{"compound": "GaBSb2", "space_group": "P-4m2", "method": "PET-OMAD-S+D3(BJ) (machine-learned potential)", "remark": "without LO-TO splitting", "highest-frequency Γ mode without LO–TO splitting [cm⁻¹]": 527}
{"compound": "SrRuN2", "space_group": "P4/nmm", "method": "GGA-PBEsol", "near-Fermi-level density of states (DOS, window half-width ≈ 0.2 eV) [states/eV per atom]": 0.617}
{"compound": "MgMnSe2", "space_group": "I4_1/amd", "method": "SevenNet-0 (machine-learned potential)", "K0 [GPa]": 63}
{"compound": "RhNiAl2", "space_group": "P4/mmm", "system": "+2.4% [001] uniaxial strain, lateral dimensions fixed", "method": "WC", "near-Fermi-level density of states (DOS, window half-width ≈ 0.2 eV) [states/eV per atom]": 0.437, "average electron speed at the Fermi level [10⁵ m/s]": 4.621}
{"compound": "Cu2InAlO4", "space_group": "P2/m", "method": "MACE-MPA-0 (machine-learned potential)", "Voigt–Reuss–Hill shear modulus [GPa]": 52.21, "Hill-averaged Young's modulus [GPa]": 139.2, "ν_VRH": 0.333, "polycrystalline longitudinal elastic wave velocity vl [km s⁻¹]": 6.085, "vt (polycrystal) [km s⁻¹]": 3.045, "Debye characteristic temperature from elastic data [K]": 440.9}
{"compound": "MgCdZn2O4", "space_group": "Amm2", "system": "+1.2% biaxial strain in the (001) plane", "method": "GGA-PBE", "volume per atom [Å^3/atom]": 14}
{"compound": "IrRh2NiAl4", "space_group": "Pmm2", "method": "GGA-PBEsol", "calculated band gap [eV]": 0.0}
{"compound": "Ba3SrTe4", "space_group": "Pm-3m", "system": "+2% uniaxial strain along [110]", "method": "r²SCAN", "calculated band gap [eV]": 2.0}
{"compound": "AgBr", "space_group": "Cmcm", "system": "at the lattice parameters of InBr", "method": "GLLB-SC", "CBM effective mass [mₑ]": 0.28, "observed": "unstrained AgBr (Fm-3m): electron mass 0.29 m_e (polaron)"}
{"compound": "RuCoB2", "space_group": "I-4m2", "method": "AM05", "near-Fermi-level density of states (DOS, window half-width ≈ 0.2 eV) [states/eV per atom]": 0.504}
{"compound": "CuBiH4", "space_group": "R-3m", "method": "PET-MAD-S 1.6 (machine-learned potential)", "min. optical phonon freq. at Γ (imag. as negative) [cm⁻¹]": -292.3}
{"compound": "Ni3Ga9Si", "space_group": "P6_3/mmc", "method": "GGA-PBE", "volume per atom [Å^3/atom]": 15}
{"compound": "Ti2NbCo8Cu", "space_group": "Pmm2", "system": "ε_biax = +2% in the (001) plane", "method": "MACE-MPA-0 (machine-learned potential)", "strain energy [meV/atom]": 7.255, "average in-plane stress (σxx + σyy)/2 (tensile > 0) [GPa]": 4.586}
{"compound": "cubic perovskite PbSnO3", "space_group": "Pm-3m", "method": "GGA-PBEsol", "volume per atom [Å^3/atom]": 14, "observed": "PbSnO3 (Fd-3m): volume 15.39 Å³/atom (diffraction)"}
{"compound": "PbSeO3", "space_group": "P2_1/m", "system": "ε_biax = -0.8% in the (001) plane", "method": "rVV10", "strain energy [meV/atom]": 0.883, "average in-plane stress (σxx + σyy)/2 (tensile > 0) [GPa]": -1.075}
{"compound": "TaMo3S5Se3", "space_group": "P3m1", "system": "ε_biax = +3% in the (0001) plane", "method": "DFT-LDA", "magnetic moment per atom [μB/atom]": 0.0}
{"compound": "Ga2AlP3", "space_group": "Imm2", "method": "SCAN", "remark": "doubtful: it includes the strain energy of another functional's geometry", "configurational energy relative to the ordered Cm structure containing 39% unlike pairs [meV/atom]": 0.657}
{"compound": "SnCSi2O8", "space_group": "C2", "system": "ε_biax = -1.5% in the (001) plane", "method": "SCAN", "calculated band gap [eV]": 3.4}
{"compound": "Sn", "space_group": "Imma", "method": "DFT-LDA", "remark": "doubtful: it includes the strain energy of another functional's geometry", "ΔE (vs. Pm-3m phase) [meV/atom]": -56.90}
{"compound": "Mn5In3O14", "space_group": "P31m", "method": "PBE+U", "maximum atom-resolved spin moment [μ_B]": 4.160}
{"compound": "TiTaSi2", "space_group": "P-6m2", "system": "+1.2% uniaxial strain along [001]", "method": "revPBE", "near-Fermi-level density of states (DOS, window half-width ≈ 0.2 eV) [states/eV per atom]": 0.429, "average electron speed at the Fermi level [10⁵ m/s]": 6.444}
{"compound": "GaB3As4", "space_group": "Pmm2", "method": "SevenNet-0 (machine-learned potential)", "Voigt–Reuss–Hill shear modulus [GPa]": 43.58, "Hill-averaged Young's modulus [GPa]": 114.2, "ν_VRH": 0.310, "Vickers hardness (empirical model) [GPa]": 6.581, "polycrystalline longitudinal elastic wave velocity vl [km s⁻¹]": 5.487, "vt (polycrystal) [km s⁻¹]": 2.877}
{"compound": "CaPt", "space_group": "P2_13", "method": "GGA-PBE", "remark": "doubtful: it includes the strain energy of another functional's geometry", "formation energy per atom [eV atom⁻¹]": -0.6}
{"compound": "CaH4ZnO4", "system": "two-dimensional crystal, +0.5% in-plane biaxial strain", "method": "rev-vdW-DF2", "remark": "doubtful", "hole effective mass (harmonic mean over directions) [mₑ]": 1.262}
{"compound": "Co5Pt2Cu", "space_group": "P3m1", "system": "ε_biax = +1% in the (0001) plane", "method": "GGA-PBEsol", "volume per atom [Å^3/atom]": 12}
{"compound": "TiW3Si8", "space_group": "Immm", "method": "PET-OMat-S (machine-learned potential)", "min. optical phonon freq. at Γ (imag. as negative) [cm⁻¹]": 142.1}
{"compound": "V6CN5", "space_group": "P2/m", "system": "ε_biax = +2% in the (001) plane", "method": "r²SCAN", "near-Fermi-level density of states (DOS, window half-width ≈ 0.4 eV) [states/eV per atom]": 0.811, "strain energy [meV/atom]": 12.78, "average in-plane stress (σxx + σyy)/2 (tensile > 0) [GPa]": 11.23}
{"compound": "BiSbTe", "space_group": "P3m1", "method": "PBE+D3(BJ)", "formation energy per atom [eV atom⁻¹]": -0.1}
{"compound": "RuNiAl2", "space_group": "P4/mmm", "system": "ε_biax = -2% in the (001) plane", "method": "PET-OMat-S (machine-learned potential)", "strain energy [meV/atom]": 9.652, "average in-plane stress (σxx + σyy)/2 (tensile > 0) [GPa]": -6.045}
{"compound": "Pb2SbTaS6", "space_group": "C2/m", "method": "GGA-PBE", "CBM effective mass [mₑ]": 0.23}
{"compound": "LuEuGa2", "space_group": "Pbcm", "method": "PBE+U", "magnetic moment per atom [μB/atom]": 1.8}
{"compound": "H2O", "space_group": "P4_2nm", "method": "HSE06@PBE", "calculated minimum vertical band gap [eV]": 7.336, "observed": "H2O (ice, P63/mmc): optical gap 7.4 eV (ultraviolet absorption edge)"}